{"formula": "orthorhombic RuWO5", "sg": "Amm2", "case": "(100) biaxial strain, ε = +1.5%", "xc": "DFT-PBEsol", "average volume per atom [Å³ per atom]": 13}
{"formula": "tetragonal Pb4STe3", "sg": "P4/mmm", "case": "under uniaxial strain of +2% in the [001] direction", "xc": "DFT-r2SCAN", "average volume per atom [Å³ per atom]": 34}
{"formula": "trigonal VTaCSe2", "sg": "P3m1", "xc": "r²SCAN+D3(BJ)", "average volume per atom [Å³ per atom]": 16}
{"formula": "trigonal Ge4SiC", "sg": "P3m1", "case": "5 GPa", "xc": "DFT-r2SCAN", "average volume per atom [Å³ per atom]": 18}
{"formula": "tetragonal PtRhNiAl3", "sg": "P4mm", "case": "under uniaxial strain of -2.4% in the [110] direction", "xc": "DFT-HSE06", "average volume per atom [Å³ per atom]": 13}
{"formula": "tetragonal BFO", "case": "under uniaxial strain of -1.5% in the [100] direction", "xc": "rev-vdW-DF2", "average volume per atom [Å³ per atom]": 13, "experimental value": "unstrained BiFeO3 (R3c): volume 12.48 Å³/atom (diffraction)"}
{"formula": "rhombohedral Ta4MoSe10", "sg": "R3m", "xc": "r²SCAN+rVV10", "average volume per atom [Å³ per atom]": 22}
{"formula": "W4CuAgGa2", "sg": "Pm", "xc": "SevenNet-0 (machine-learned potential)", "remark": "doubtful: it relaxed to a cell whose proportions differ from the given one's by over 8%", "average volume per atom [Å³ per atom]": 16}
{"formula": "VMnCoGe", "sg": "P4mm", "xc": "TM", "average volume per atom [Å³ per atom]": 12}
{"formula": "CdPbAs2", "sg": "Ama2", "xc": "r²SCAN+D3(BJ)", "average volume per atom [Å³ per atom]": 30}
{"formula": "Cu3Au-type CrPt3", "xc": "rev-vdW-DF2", "average volume per atom [Å³ per atom]": 15, "experimental value": "volume 14.52 Å³/atom (diffraction)"}
{"formula": "Y2Mn2Ga2Si", "sg": "C2/m", "xc": "DFT-PBEsol", "average volume per atom [Å³ per atom]": 18}